DFT results

HSE06 hybrid DFT run on InB3N2As2 [Amm2] (remark: doubtful: it relaxed to a cell whose proportions differ from the given one's by over 8%) finished: average volume per atom = 18 Å³ per atom
HISS+SOC run on GaInCuAuTe4 [I-4] finished: average volume per atom = 30 Å³ per atom
PET-OMat-S (machine-learned potential) run on Sn3Pt2Sc3 [P-62m] finished: average volume per atom = 21 Å³ per atom
r2SCAN meta-GGA run on PdBaGe2 [R-3m] finished: average volume per atom = 24 Å³ per atom
r²SCAN+D3(BJ) run on SnS2 (tin(IV) sulfide) [R-3m], ε_[1-100] = +4.5%, uniaxial finished: average volume per atom = 23 Å³ per atom
SCAN+rVV10 run on Sn3CaSe4 [Pm-3m] finished: average volume per atom = 27 Å³ per atom
r²SCAN+D4 run on GaAl3N3As [Pm], -0.8% uniaxial strain along [100] finished: average volume per atom = 13 Å³ per atom
DFT (PBEsol) run on D022 VPt3 [I4/mmm], +3% biaxial strain in the (100) plane finished: average volume per atom = 15 Å³ per atom [experimental value: unstrained VPt3 (I4/mmm): volume = 14.58 Å³/atom (diffraction)]